DFT results

Task: estimate the r²SCAN result for LiCu3Ge2O6 (R-3c).
Answer: bulk modulus 152 GPa

Task: estimate the r2SCAN+rVV10 result for Ca2YAsSe2 (Immm).
Answer: bulk modulus 60 GPa

Task: estimate the r2SCAN, for the best-conducting or the mean polarisation result for intermetallic Li$_{4}$Au$_{2}$InSn (I-42d).
Answer: lowest plasmon energy (best-conducting or mean polarization) 2.70 eV

Task: estimate the r²SCAN result for the (001) face of Pb$_{2}$ThZrO$_{6}$ (lead thorium zirconium oxide) (Pmma).
Answer: surface energy 0.06 J m-2

Task: estimate the r2SCAN+rVV10 result for the (111) face of BiSe$_{3}$Te (P2$_{1}$/m) (remark: perhaps lowered by a distortion).
Answer: surface energy 0.19 J m-2

Q: What does r²SCAN give for the (10-11) face of intermetallic Ti$_{2}$Nb (P6/mmm)?
A: The workfunction is 4.00 eV.

Task: estimate the r²SCAN result for AsK$_{2}$NaS$_{3}$Se (Cm).
Answer: bulk modulus 19 GPa

Task: estimate the HSE result for CH$_{3}$NH$_{3}$Na$_{2}$InSi(BF$_{4}$)$_{2}$F$_{6}$ (R3m).
Answer: calculated minimum direct energy gap 6.12 eV

Q: What does Boltzmann equation in PET-MAD, on a structure that the potential relaxed and DFT didn't give for barium zinc tungstate (Fm-3m) (temperature: 300)?
A: The coherence (tunnelling) conductivity normalised to total κ$_{L}$ at room temperature (BTE, MLIP force constants) is 6.51 %, the four-phonon scattering fraction for heat-carrying phonons at room temperature (BTE, MLIP) is 12.0 %, the Λ$_{50}$ at room temperature (phonon BTE, MLIP) is 10.3 nm, the BTE-calculated a-axis lattice thermal conductivity κ$_{L}$ at room temperature using a machine learning potential (MLP) is 4.83 W/(m·K), the MLIP-based phonon thermal conductivity in the b direction at room temperature from Boltzmann transport theory is 4.83 W/(m·K) and the κ$_{L}$ along c at room temperature (MLIP-BTE) is 4.83 W/(m·K).

Task: estimate the r²SCAN result for zinc blende cadmium selenide (F-43m).
Answer: atomic volume 28.9 Å³ per atom
When CdSe (P63mc) is measured, the volume is 28.05 Å³/atom (diffraction).

Q: What does r2SCAN+U give for NdCr$_{19}$O$_{48}$ (neodymium chromium oxide) (P1)?
A: The atomic volume is 14.3 Å³ per atom.

Q: What does r²SCAN give for the (111) face of KSbO3-type Bi$_{3}$O$_{11}$Os$_{3}$?
A: The surface energy is 1.23 J m-2.

Task: estimate the r2SCAN+U result for CuAmO2 (R-3m).
Answer: maximum on-site magnetic moment 5.44 μB, magnetization 0.00 T and energy of the lowest non-ferromagnetic order relative to the ferromagnetic state -3 meV per magnetic atom

Task: estimate the r²SCAN result for Li$_{2}$Zr$_{7}$S$_{9}$ (lithium zirconium sulfide) (P-31m).
Answer: atomic volume 17.7 Å³ per atom

Task: estimate the r²SCAN result for CuNi$_{6}$O$_{12}$ (copper nickel oxide) (I-4m2).
Answer: maximum on-site magnetic moment 0.46 μB, magnetization 0.06 T and Fermi-level spin polarization magnitude 96 %

Q: What does HSE give for In$_{2}$Ta$_{4}$O$_{11}$ (indium tantalum oxide) (R-3c)?
A: The calculated minimum direct energy gap is 2.02 eV.

Task: estimate the r2SCAN+rVV10 result for Cu$_{3}$GeS$_{4}$ (Pmn2$_{1}$).
Answer: ρ$_{calc}$ 4.58 g/cc, signed distance to the hull of all other phases (positive above) 8 meV per atom, E$_{coh}$ 4.02 eV/atom and total DOS at the Fermi energy 0.50 per eV per atom

Task: estimate the r²SCAN result for selenium monosulfide (P3$_{1}$21).
Answer: net magnetic moment μ 0.00 Bohr magnetons per atom

Task: estimate the the Boltzmann equation for a metal (on r2SCAN's electron-phonon coupling, with PBEsol's spin-orbit correction) result for Hf$_{2}$CdN (hafnium cadmium nitride) (P6$_{3}$/mmc) (spin-orbit: if heavy).
Answer: phonon contribution to the electrical resistivity at room temperature at the r2SCAN level, with any spin-orbit coupling (SOC) correction included 24.84 μΩ-cm, lowest principal resistivity ρ$_{min}$ at room temperature (phonon scattering only) 20.64 μΩ-cm, ratio of the largest to the smallest principal resistivity 2.03, r2SCAN electron mean free path at room temperature, including any spin-orbit correction 7.6 nm, electron Drude lifetime τ$_{D}$ at room temperature from r2SCAN, with spin–orbit correction if any 12.4 fs and r2SCAN resistivity of a square wire of width 8 nm at room temperature, including any spin-orbit correction 35.0 μΩ-cm

Task: estimate the r²SCAN result for SnAs$_{2}$ (tin arsenide) (Pnma) (temperature: 300).
Answer: r2SCAN-BTE phonon thermal conductivity at room temperature, maximised over all directions 17.84 W/(m·K), isotopically pure average lattice thermal conductivity at room temperature (r2SCAN, BTE) 8.55 W/(m·K), 4-phonon to total scattering rate ratio for heat-carrying modes (phonon BTE, r2SCAN, 300 K) 9.3 %, phonon MFP at 50% of cumulative κ$_{L}$ at room temperature from the Boltzmann transport equation with r2SCAN 52.4 nm, κ$_{L}$ along a at room temperature (BTE, r2SCAN) 4.25 W/(m·K) and component of the lattice thermal conductivity tensor along b at room temperature (DFT-r2SCAN, BTE) 17.84 W/(m·K)

Q: What does r²SCAN give for intermetallic CoNi (Pmma)?
A: The atomic volume is 10.6 Å³ per atom.

Task: estimate the Boltzmann equation in r2SCAN result for MoSi2-type Al$_{2}$Os (temperature: 300).
Answer: mean κ$_{lat}$ at room temperature obtained by solving the phonon Boltzmann equation with r2SCAN force constants 23.17 W/(m·K), lowest principal lattice thermal conductivity at room temperature from the phonon Boltzmann equation with r2SCAN force constants 22.80 W/(m·K), lattice thermal conductivity anisotropy ratio κ$_{max}$/κ$_{min}$ at room temperature (BTE, r2SCAN) 1.02, mean relative phonon linewidth at room temperature (r2SCAN) 0.8 % and off-diagonal share of the lattice thermal conductivity at room temperature from r2SCAN Boltzmann transport 0.41 %

Task: estimate the r²SCAN result for RbCrN$_{2}$ (rubidium chromium nitride) (Fd-3m).
Answer: calculated E$_{g}$ 0.00 eV

Task: estimate the r²SCAN result for the (110) face of GaMg$_{2}$N$_{4}$Sb (I-4) (remark: may be polar).
Answer: surface energy 1.97 J m-2

Task: estimate the r²SCAN result for NaLaRh$_{2}$O$_{6}$ (sodium lanthanum rhodium oxide) (Pmn2$_{1}$).
Answer: ΔH$_{f}$ -1.74 eV/atom

Task: estimate the HSE06+D3 result for SmScS3 (Pnma).
Answer: ρ$_{calc}$ 4.85 g/cc and signed distance to the hull of all other phases (positive above) 21 meV per atom

Task: estimate the r²SCAN result for the (100) face of intermetallic MgIn (Fd-3m).
Answer: workfunction 4.03 eV

Task: estimate the r²SCAN result for Sr$_{4}$TiTa$_{3}$O$_{12}$ (strontium titanium tantalum oxide) (Im-3m).
Answer: ΔH$_{f}$ -3.23 eV/atom

Q: What does HSEsol give for BeAl$_{4}$Te$_{7}$ (beryllium aluminum telluride) (P2$_{1}$)?
A: The ΔH$_{f}$ is -0.53 eV/atom.

Task: estimate the r2SCAN+rVV10 result for KSmO2 (I41/amd).
Answer: ΔH$_{f}$ -2.81 eV/atom

Task: estimate the r²SCAN result for Ni$_{2}$ThSe$_{4}$ (nickel thorium selenide) (I4$_{1}$/a).
Answer: bulk modulus 86 GPa

Task: estimate the r²SCAN result for the (0001) face of O$_{2}$Sc$_{2}$Te (P-3m1).
Answer: surface energy 0.67 J m-2